Experimentally, RhLaGe3 (I4mm) has a band gap of 0 eV (a metal, no gap).
Task: estimate the rSCAN result for RhLaGe3 (I4mm, #107).
Answer: calculated band gap 0.00 eV

In experiments on SnS1.25Se0.75 (alloy, P-3m1), the optical gap is 1.71 eV (300 K, piezoreflectance).
Task: estimate the PBE+D3(BJ) result for Sn4S5Se3 (Cm, #8).
Answer: calculated band gap 0.84 eV

Q: What does HSE06@PBE give for a sheet of BSb (+2% biaxial strain in its plane)?
A: The calculated band gap is 0.64 eV.

Task: estimate the optB88-vdW result for CdSnSSe (Pm, #6) (biaxially strained by +1.5% in the (001) plane).
Answer: calculated band gap 0.00 eV